Computed values

orthorhombic ErIrB4 (Pbam, #55) / r2SCAN / bulk modulus K 242 GPa
orthorhombic Mg3Zn3In2N2S6 (Pca2_1, #29) / r2SCAN / bulk modulus K 81 GPa
tetragonal Mn4Fe10AlB4 (P-42m, #111) / r2SCAN / bulk modulus K 181 GPa
rhombohedral CaThB2N4 (R32, #155) / r2SCAN / bulk modulus K 158 GPa
C14 Ti2Ni3Si / r2SCAN / bulk modulus K 198 GPa
tetragonal HfTi2In (P4/mmm, #123) / r2SCAN / bulk modulus K 102 GPa
tetragonal HfZr4Ta2Nb3Al30 (I4mm, #107) / PBEsol / bulk modulus K 121 GPa
tetragonal Li2Zn3O4 (P-4m2, #115) / r2SCAN / bulk modulus K 129 GPa
tetragonal Li2SrHfO4 (I-42m, #121) / r2SCAN / bulk modulus K 80 GPa
Ru2VGe (Fm-3m) / r2SCAN / bulk modulus K 258 GPa
AlB2-type hafnium diboride / r2SCAN / bulk modulus K 257 GPa; vs expt.: bulk modulus 210 GPa (298 K, derived from measured Young's and shear moduli; common value for TiB2, ZrB2 and HfB2)
TiTa3 (Immm) / r2SCAN / bulk modulus K 165 GPa
ZrN (P63/mmc) / r2SCAN / bulk modulus K 258 GPa; vs expt.: ZrN (cubic rocksalt, Fm-3m): bulk modulus 249 GPa
cubic WB (tungsten monoboride) (Fm-3m, #225) / r2SCAN / bulk modulus K 319 GPa; vs expt.: WB (I41/amd): bulk modulus 381 GPa (powder, radial X-ray diffraction in a diamond anvil cell to 36 GPa)
orthorhombic VCr2C2 (Cmcm, #63) / PBEsol / bulk modulus K 317 GPa
tetragonal MgIn2GeN4 (I-42m, #121) / r2SCAN / bulk modulus K 149 GPa
LiHf2Rh (Fm-3m) / PBEsol / bulk modulus K 133 GPa
orthorhombic PbHfO4 (Pnc2, #30) / r2SCAN / bulk modulus K 154 GPa
Ta3GeC2 (P63/mmc) / r2SCAN / bulk modulus K 251 GPa
tetragonal Mn2Ga5 (P4/mbm, #127) / r2SCAN / bulk modulus K 84 GPa
Rb2CaHf3O8 (R-3m) / r2SCAN / bulk modulus K 69 GPa
Ta8Ni7B6 (R-3) / r2SCAN / bulk modulus K 229 GPa
hexagonal Nb3N2 (P6_322, #182) / r²SCAN+rVV10 / bulk modulus K 289 GPa
tetragonal ScZr2Bi (P4/mmm, #123) / r²SCAN+rVV10 / bulk modulus K 90 GPa
orthorhombic YRe4Si2 (Cmmm, #65) / r2SCAN / bulk modulus K 193 GPa
tetragonal MgPd11P2 (P4/mmm, #123) / r2SCAN / bulk modulus K 169 GPa
γ-TiAl (P4/mmm) / r2SCAN / bulk modulus K 115 GPa; vs expt.: TiAl (γ, P4/mmm): bulk modulus 111 GPa
NiBe (Pm-3m) / r2SCAN / bulk modulus K 199 GPa
ZrReSi (P4122) / r2SCAN / bulk modulus K 203 GPa
tetragonal Hf9HgPb2 (P4/mmm, #123) / r2SCAN / bulk modulus K 112 GPa